First-principles data

| compound | space group | case | theory | result | observed |
|---|---|---|---|---|---|
| MgZnO2 | P-3m1 | +2.4% uniaxial strain along [11-20], other dimensions held | r2SCAN | calculated smallest direct gap 2.486 eV | MgZnO2 (alloy, P63mc): band gap = 4.5 eV (film) |
| monoclinic CrTiCN | Cm | under uniaxial strain of +2.4% in the [010] direction | PBE | longest distance from C to its first shell of neighbours 2.148 Å; mean transverse strain -0.517 % | - |